First-principles data

Within PBEsol, AuIn$_{2}$ [Fm$\bar{3}$m, No. 225] is found to have a bulk modulus B of 69 GPa.
Within r2SCAN, Cs$_{3}$PS$_{3}$ [R3m, No. 160] is found to have a static ε$_{r}$ of 8.8.
Within PET-OMAD-S (machine-learned potential), BaAl$_{2}$S$_{2}$Se$_{2}$ [Cccm, No. 66] is found to have a volume per atom of 26.7 Å³ per atom.
Within PBEsol, ZrRuNiMg [F-43m] is found to have a C$_{44}$ of 73.06 GPa, a directionally averaged bare plasma frequency of 2.886 eV, a ρ$_{0λ}$ averaged over transport directions of 22.60 10⁻¹⁶ Ω m², a Poisson's ratio (Hill) of 0.318, a polycrystalline longitudinal elastic wave velocity v$_{l}$ of 5.568 km/s and a transverse elastic wave velocity in the polycrystal of 2.876 km/s.
Within rVV10, ZrTi$_{2}$SnS$_{8}$ [P2/m, No. 10] (remark: without LO-TO splitting) is found to have a highest optical phonon frequency at Γ of 352 cm⁻¹.
Within HSE06, Cs$_{3}$Au$_{2}$I [Immm, No. 71] (uniaxially strained by -3% along [001]) is found to have a theoretical band-gap energy of 3.27 eV.
Within HSE06, ordered PbSnS$_{0.5}$Se$_{1.5}$ [Pmm2, No. 25] is found to have a theoretical band-gap energy of 0.28 eV.
Within r2SCAN, K2MgH3F [Immm] (at 4.5 GPa) is found to have a lattice constant a of 3.805 Å, a cell length b of 3.954 Å, a lattice parameter c of 12.81 Å, a density of 2.146 g cm⁻³, a mean nearest-neighbour (NN) spacing of 2.119 Å and a shortest center-to-vertex distance in the F coordination polyhedron of 1.977 Å.
Ti$_{2}$SiC [P4/mmm, No. 123] (uniaxial [100] strain of +1%, laterally clamped) was studied in HSE06, where its mean density of states in a window of roughly ±0.2 eV centred on E$_{F}$ equals 0.102 states/eV per atom, its elastic strain energy equals 1.330 meV/atom and its applied uniaxial stress (σ > 0 for tension) equals 3.230 GPa.
Within SCAN, Mo2IrSi3 [P4/mmm] is found to have a mean density of states in a window of roughly ±0.2 eV centred on E$_{F}$ of 0.582 states/eV per atom.
BaCdO$_{2}$ [Pnma, No. 62] was studied in LDA, where its volume per atom equals 16.0 Å³ per atom. In the lab, it shows a volume of 16.86 Å³/atom (diffraction).
Within r2SCAN+D3(BJ)-ATM, K$_{2}$Li$_{2}$TiTe$_{4}$ [C222, No. 21] is found to have an E$_{form}$ of -1.14 eV/atom.
CoAuIn$_{3}$ [P3m1, No. 156] was studied in MACE-MPA-0 (machine-learned potential), where its C$_{44}$ equals 34.02 GPa, its Poisson's ratio (Hill) equals 0.325, its polycrystalline longitudinal elastic wave velocity v$_{l}$ equals 3.638 km/s, its transverse elastic wave velocity in the polycrystal equals 1.853 km/s and its Debye temperature Θ$_{D}$ from the average sound velocity equals 227.3 K.
Within PBEsol+D3(BJ), BeZnS$_{2}$ [P$\bar{4}$m2, No. 115] (remark: without LO-TO splitting) is found to have a highest optical phonon frequency at Γ of 583 cm⁻¹.
NaSe [P-62m] was studied in r2SCAN+D4 (remark: doubtful: it includes the strain energy of another functional's geometry), where its E$_{form}$ equals -0.97 eV/atom. Measurements on NaSe (P-62m) find a formation enthalpy of -194.2 kJ/mol.
Within HISS, ordered Au$_{2}$Sn$_{0.5}$Si$_{0.5}$Bi$_{2}$ [Pm, No. 6] is found to have a mean density of states in a window of roughly ±0.4 eV centred on E$_{F}$ of 0.285 states/eV per atom.
Within HSE06, RbNaAuBi [Ama2, No. 40] is found to have a Debye temperature Θ$_{D}$ from the average sound velocity of 81.39 K.
Within HISS+SOC, In$_{2}$Bi [P6$_{3}$/mmc, No. 194] is found to have a volume per atom of 29.1 Å³ per atom.
WHfS$_{2}$Se$_{2}$ [R3m, No. 160] was studied in rVV10, where its E$_{form}$ equals -0.91 eV/atom.
Within HSE06, ordered CdS$_{0.6}$Se$_{0.2}$Te$_{0.2}$ [Imm2, No. 44] is found to have a Debye temperature Θ$_{D}$ from the average sound velocity of 201.4 K.
Be$_{3}$ZnSe$_{4}$ [P$\bar{4}$3m, No. 215] ((110) biaxial strain, ε = +1%) was studied in HSE06, where its theoretical band-gap energy equals 3.53 eV.
Zr4SiSn [I422] was studied in HSE06, where its theoretical band-gap energy equals 0.00 eV.
Within rVV10, ZnCuO$_{2}$ [P4/mmm, No. 123] is found to have a volume per atom of 10.0 Å³ per atom.
Zr$_{3}$Co$_{6}$AlIn$_{2}$ [Immm, No. 71] was studied in HSE06 (remark: doubtful), where its E$_{form}$ equals -0.49 eV/atom.
Within PBEsol+DMFT, CaRhAl$_{4}$Si$_{2}$ [P4/mmm, No. 123] (using the SrRhAl$_{4}$Si$_{2}$ cell parameters) is found to have a theoretical band-gap energy of 0.00 eV.
Within HISS, HfAu$_{2}$Zn [P4/mmm, No. 123] is found to have a theoretical band-gap energy of 0.00 eV.
BaHgO$_{2}$ [P6$_{3}$/mmc, No. 194] was studied in vdW-DF2, where its E$_{form}$ equals -1.85 eV/atom.
CaYLiS$_{3}$ [C2/m, No. 12] was studied in WC (remark: doubtful: it includes the strain energy of another functional's geometry), where its E$_{form}$ equals -2.10 eV/atom.
4H-Ag [P6$_{3}$/mmc, No. 194] ((0001) biaxial strain, ε = -1%) was studied in GFN1-xTB (tight binding), where its min. optical phonon freq. at Γ (imag. as negative) equals 43.00 cm⁻¹.
Within r2SCAN, cubic CdS [F$\bar{4}$3m, No. 216] ([110]–[001] shear strain: +3%) is found to have a mean nearest-neighbour (NN) spacing of 2.544 Å, a shortest center-to-vertex distance in the S coordination polyhedron of 2.544 Å and a maximum first-shell bond length around sulfur of 2.552 Å.
Within r2SCAN, KGe$_{2}$H$_{3}$O$_{5}$ [P1, No. 1] (remark: doubtful) is found to have an electron effective mass m* of 0.53 m_0.
Within PET-OMAD-S (machine-learned potential), ScLiSe2 [R3m] is found to have a min. optical phonon freq. at Γ (imag. as negative) of 96.72 cm⁻¹.